First-principles data

* AlNbAs2Cl2 [P2/m], at 8 GPa: PBE+D3(BJ) volume per atom 17.6 Å³ per atom
* Zr2S2SeTe [Pm]: PBE+D3(BJ) average nearest-neighbor distance at the 6-coordinate Zr site 2.694 Å
* magnesium silicon arsenide [Pna2₁]: GLLB-SC electron band mass 0.41 m_0
* fluorite-type niobium dihydride [Fm3̄m]: r2SCAN meta-GGA average DOS within approximately ±0.2 eV of the Fermi level 0.320 states/eV per atom, mean Fermi speed 5.639 10⁵ m/s
* Si₂WZr [Pmmm]: optB88-vdW average DOS within approximately ±0.2 eV of the Fermi level 0.547 states/eV per atom, mean Fermi speed 5.453 10⁵ m/s
* CrNSiW [Pmm2]: r2SCAN+rVV10 calculated bandgap energy 0.00 eV
* ordered HgS₀.₅Se₀.₅ [R3m], in the unit cell of Cd₂SSe: DFT-LDA incompressibility 72 GPa
* rock-salt lithium chloride, 4.5 GPa: revPBE+D3(BJ) volume per atom 14.2 Å³ per atom; vs experiment: LiCl (Fm-3m) at ambient pressure: volume 17.00 Å³/atom (diffraction)
* Na2TaNbO6 [R3]: r2SCAN meta-GGA electron band mass 0.76 m_0
* AlAuO₁₂Sb₄ [P2/m], -1.6% biaxial strain parallel to (010): PET-MAD-S 1.6 (machine-learned potential) volume per atom 11.9 Å³ per atom
* ordered Ge₀.₅Si₀.₅C [I4̄2d]: DFT (PBE) G_H 166.2 GPa, Young's modulus (Voigt–Reuss–Hill average) 386.7 GPa, C11 346.3 GPa, C12 113.5 GPa, C13 114.0 GPa
* AlBr₂Pd₃Ti₂ [I4̄m2], in the unit cell of Ti₂Pd₃AlI₂: PBE+D3(BJ) magnetization M 0.19 μB per atom
* O₃SiSn, two-dimensional structure: DFT (PBEsol) mean nearest-neighbour distance 1.854 Å, separation of the outermost nuclei along the surface normal 4.380 Å, lattice constant a 4.720 Å, average nearest-neighbor distance at the 6-coordinate Si site 1.785 Å
* CaI₂O₂Zr [P4mm], 0.5 GPa: DFT (PBEsol) electron band mass 0.75 m_0
* Pb2HfTiO6 [R3m]: DFT (PBE) calculated bandgap energy 2.61 eV
* CoCuSb₆ [Pmn2₁]: r2SCAN+rVV10 average DOS within approximately ±0.4 eV of the Fermi level 0.470 states/eV per atom
* ZrSi4C5 [P3m1]: PET-OMAD-S (machine-learned potential) E_f -0.11 eV atom⁻¹
* TaMoSeTe3, sheet: rev-vdW-DF2 (remark: doubtful) work function Φ 4.96 eV
* wurtzite zinc telluride [P6₃mc]: DFT (PBEsol) (remark: doubtful) ε_∞ (isotropic average) 8.770; vs experiment: ZnTe (F-43m): electronic permittivity 7.28 (300 K)
* Ge2ZrHfO6 [P4/mmm]: r2SCAN meta-GGA (remark: doubtful) electron band mass 0.30 m_0
* O₆SW [I4/mmm], 7.5 GPa: DFT (PBE) calculated bandgap energy 1.35 eV
* lanthanum yttrium oxide [P3m1], +1.5% [0001] uniaxial strain, lateral dimensions fixed: DFT (PBE) (remark: doubtful) hole conductivity effective mass (directional harmonic mean) 1.188 m_0
* zinc thiogallate [P4̄2m]: PET-OMAD-S+D3(BJ) (machine-learned potential) energy relative to the I4̄ phase 4.22 meV per atom
* SnGeSSe3 [P3m1]: PBE0@PBE calculated bandgap energy 1.25 eV
* AsGa₃P₂ [I4̄m2], in the unit cell of In₃P₂As: DFT (PBEsol) (remark: doubtful) G_H 32.50 GPa, Young's modulus (Voigt–Reuss–Hill average) 64.34 GPa, C11 66.61 GPa, C12 -5.47 GPa, C13 1.82 GPa, C33 59.62 GPa
* C₃NTa₄ [Pm3̄m]: DFT (PBE) E_f -0.70 eV atom⁻¹
* ordered InP₀.₈As₀.₂ [R3m], +3% biaxial strain parallel to (0001): DFT (PBE) lattice constant a 4.373 Å, c-axis length 51.19 Å, crystal density 4.542 g/cm3, mean nearest-neighbour distance 2.602 Å, shortest In–X distance (X in the first shell) 2.585 Å, longest center-to-vertex distance in the In coordination polyhedron 2.678 Å
* tungsten disulfide, two-dimensional structure, isotropic in-plane strain of +0.8%: Stillinger-Weber (force field) (remark: without LO-TO splitting) highest Γ-point phonon frequency 487 1/cm
* beta-indium monoselenide [P6₃/mmc], relaxed from P63/mmc: PBE+D3(BJ) G_H 14.10 GPa, Young's modulus (Voigt–Reuss–Hill average) 35.97 GPa, C11 62.37 GPa, C12 20.54 GPa, C13 12.04 GPa
* Al₂AsGaSb₂ [Imm2], +0.5% biaxial strain parallel to (001): r2SCAN meta-GGA longest center-to-vertex distance in the Ga coordination polyhedron 2.656 Å, ε_zz (z normal to the (001) plane) -0.469 %
* trigonal BaSi2 [P-3m1], -4.5% biaxial strain in the (0001) plane: DFT (PBE) lattice constant a 3.887 Å, c-axis length 5.530 Å, crystal density 4.441 g/cm3, mean nearest-neighbour distance 2.670 Å, shortest Si–X distance (X in the first shell) 2.366 Å, longest center-to-vertex distance in the Si coordination polyhedron 2.366 Å; vs experiment: BaSi2 (high-pressure form, EuGe2 type, P-3m1): a = 4.047, c = 5.33 Å (X-ray diffraction), density 4.26 g/cm³
* HfN₄TaZr₂ [P4mm]: MACE-MPA-0 (machine-learned potential) (remark: without LO-TO splitting) highest Γ-point phonon frequency 522 1/cm